Compound; Symmetry; Case; experiment; Theory; Remark; Result
tetragonal GdVO₄; P4/nbm, no. 125; -; -; HSE06; -; maximum local spin moment 6.959 μ_B
hexagonal KGdPo₂; P6₃/mmc, no. 194; -; -; DD-RSH-CAM; -; maximum local spin moment 7.123 μ_B
cubic ZnRh₂; Fd3̄m, no. 227; on the lattice of MgRh2; -; PBEsol; -; maximum local spin moment 0.000 μ_B
Co2P2O7; C2/m; -; -; optB88-vdW+U+SOC; -; "maximum local spin moment 2.759 μ_B; magnitude of the largest atomic orbital magnetic moment 0.182 μ_B"
CoZrF6; R-3; at 3 GPa; -; PBEsol; -; maximum local spin moment 2.620 μ_B
tetragonal Ti₂CuIn; P4/mmm, no. 123; -; -; HISS; doubtful; maximum local spin moment 0.885 μ_B
triclinic CuSeO₃; P1̄, no. 2; at 4 GPa; CuSeO3 (monoclinic, P21/c) at ambient pressure: ordered moment = 0.46 μB (for Cu, 1.5 K, neutron diffraction); HSE03; not the ground state; maximum local spin moment 0.750 μ_B
trigonal VInAsF₆; P3, no. 143; on the lattice of VInSbF6; -; HSE06; doubtful: it relaxed to a cell whose proportions differ from the given one's by over 8%; maximum local spin moment 2.383 μ_B
tetragonal Pb₂Fe₂OS₂F₂; I4/mmm, no. 139; at 2 GPa; -; HSE06; -; maximum local spin moment 3.475 μ_B
rhombohedral GdOF; -; -; -; r²SCAN; -; maximum local spin moment 6.925 μ_B
hexagonal FeGaO₃; P6₃/mmc, no. 194; -; FeGaO3 (Pc2_1n, Pna21): ordered moment = 3.9 μB (for Fe, Fe1 site); HSE06; not the ground state; maximum local spin moment 4.237 μ_B
monoclinic VPb₂I₆; C2/m, no. 12; -; -; rMS-RPBEl; -; maximum local spin moment 2.675 μ_B
trigonal Er₂O₂S; P3̄m1, no. 164; -; -; r2SCAN+SOC; -; "maximum local spin moment 2.833 μ_B; magnitude of the largest atomic orbital magnetic moment 2.639 μ_B"
Sr2RuHgO6; C2/m; on the lattice of Sr2RuZnO6; -; HSE06; -; maximum local spin moment 1.173 μ_B
cubic Ca₂MnTeO₆; Fm3̄m, no. 225; -; -; rVV10+SOC; not the ground state; "maximum local spin moment 4.343 μ_B; magnitude of the largest atomic orbital magnetic moment 0.002 μ_B"
monoclinic RuAlO₄; P2₁/c, no. 14; -; -; HSE06; -; maximum local spin moment 0.619 μ_B
orthorhombic CuSiO₃; Pmma, no. 51; -3% uniaxial strain along [010]; -; LC-ωPBE; not the ground state; maximum local spin moment 0.766 μ_B
trigonal InGeCrF₆; P3, no. 143; -; -; rVV10; -; maximum local spin moment 2.473 μ_B
rhombohedral CoPtF₆; R3̄, no. 148; at 3 GPa; -; HSE06; -; maximum local spin moment 2.732 μ_B
rhombohedral FeScF₆; R3̄, no. 148; -; -; r²SCAN; -; maximum local spin moment 4.201 μ_B
UNBr; P4/nmm; -; -; r²SCAN; -; maximum local spin moment 1.621 μ_B
monoclinic Gd₂Si₂O₇; C2/m, no. 12; +1.5% biaxial strain in the (100) plane, other dimensions held; -; HSE06; -; "maximum local spin moment 6.941 μ_B; E_strained − E_unstrained 5.475 meV/atom; average in-plane stress (tensile positive) 4.237 GPa"
rhombohedral NiSiO₃; R3̄, no. 148; -2.25% uniaxial strain along [0001], other dimensions held; -; DD-RSH-CAM; -; maximum local spin moment 1.835 μ_B
tetragonal Na₂MoOBr₅; I4mm, no. 107; -; -; DD-PBE0; not the ground state; maximum local spin moment 0.510 μ_B
Sr2Mn2OSe2F2; I4/mmm; -; -; vdW-DF2; -; maximum local spin moment 4.164 μ_B
trigonal PbRuTeO₆; P312, no. 149; +1% biaxial strain in the (0001) plane; -; SOGGA; -; "maximum local spin moment 1.389 μ_B; E_strained − E_unstrained 2.148 meV/atom; average in-plane stress (tensile positive) 2.603 GPa"
EuCuSF; P4/nmm; -; -; LDA (VWN); -; maximum local spin moment 6.748 μ_B
tetragonal MnGa₂S₄; I4̄, no. 82; -3% biaxial strain in the (001) plane; -; r²SCAN; -; "maximum local spin moment 4.313 μ_B; E_strained − E_unstrained 6.838 meV/atom; average in-plane stress (tensile positive) -1.745 GPa"
tetragonal GdSF; P4/nmm, no. 129; -; -; r²SCAN; -; maximum local spin moment 6.968 μ_B
tetragonal BaVO₂H; P4/mmm, no. 123; -; -; HSE06; -; maximum local spin moment 1.582 μ_B
trigonal SrRuTeO₆; P312, no. 149; at 20 GPa; -; r2SCAN+D3(BJ); -; maximum local spin moment 1.250 μ_B
rhombohedral InCrO₂; R3̄m, no. 166; +1.5% biaxial strain in the (11-20) plane, other dimensions held; -; HSE06; -; "maximum local spin moment 2.651 μ_B; E_strained − E_unstrained 7.279 meV/atom; average in-plane stress (tensile positive) 5.903 GPa"